Computed values

Crystal; Space group; System; Functional; Remark; Result; expt.
intermetallic Au4Ag2Cd3; C2/m, No. 12; -2.4% isotropic strain within the (010) plane; HSE06; -; N(E) within ~0.2 eV of E_F 0.273 states/eV per atom; -
manganese hexafluorotitanate; Fm-3m, No. 225; biaxially strained by -1.5% in the (111) plane, cell otherwise fixed; HSE06; -; magnetization M 0.62 μ_B/atom; -
Y2ScInN4; I-4m2; -; PET-MAD-S 1.6 (machine-learned potential); -; bulk modulus 174 GPa; -
Au3Bi3Te5Se; Cm, No. 8; -; r2SCAN; doubtful: the cells may differ in a second way, such as a distortion that only some of them made, so their differences needn't come from the stated change; volume 31.2 Å³ per atom; -
intermetallic Mg3Y2Co2; Cmmm, No. 65; applied [100]–[010] shear of +1.2%; PBEsol; -; "N(E) within ~0.2 eV of E_F 0.739 states/eV per atom; energy difference ΔE with respect to the unstrained lattice 0.324 meV/atom; τ_shear 0.408 GPa"; -
WPt2Co; Cmcm; at 2 GPa; EAM (force field); -; volume 14.5 Å³ per atom; -
intermetallic PtCo5Al6; Cmmm, No. 65; under an applied pressure of 8 GPa; PBEsol; -; magnetization M 0.10 μ_B/atom; -
InSbTe3; P3m1, No. 156; -; LDA; -; N(E) within ~0.2 eV of E_F 0.142 states/eV per atom; -
Eu4MgIn3; R-3m; -; r2SCAN; -; bulk modulus 34 GPa; -
delta′-dititanium nitride; I41/amd, No. 141; +2.25% isotropic strain within the (110) plane; PET-OMAD-S (machine-learned potential); -; volume 12.7 Å³ per atom; unstrained Ti2N (I41/amd): volume = 12.58 Å³/atom (diffraction)
RbSc5Te4Se4; Cm; -; r2SCAN; -; computed band-gap energy 0.85 eV; -
gallium indium oxide (GaInO3); R3m, No. 160; -; PBEsol; without LO-TO splitting; highest-frequency Γ mode without LO–TO splitting 633 cm-1; -
cesium potassium silver antimonide (Cs3K2AgSb2); R-3m, No. 166; -3.6% isotropic strain within the (10-10) plane; MACE-MPA-0 (machine-learned potential); -; volume 40.3 Å³ per atom; -
Pb3GeO8; P2; -1.5% biaxial strain in the (001) plane; PET-OMat-S (machine-learned potential); -; "energy difference ΔE with respect to the unstrained lattice 3.618 meV/atom; mean in-plane stress (negative in compression) -3.003 GPa"; -
intermetallic Fe4Co6Pd5Pt; P-1, No. 2; -; r2SCAN; doubtful: the cells may differ in a second way, such as a distortion that only some of them made, so their differences needn't come from the stated change; "N(E) within ~0.4 eV of E_F 0.807 states/eV per atom; spin polarization near E_F -68.39 %; maximum site-projected spin moment 3.016 Bohr magnetons"; -
MnNF; Pmn21, No. 31; under an applied pressure of 4 GPa; PBEsol+U; -; magnetization M 0.00 μ_B/atom; -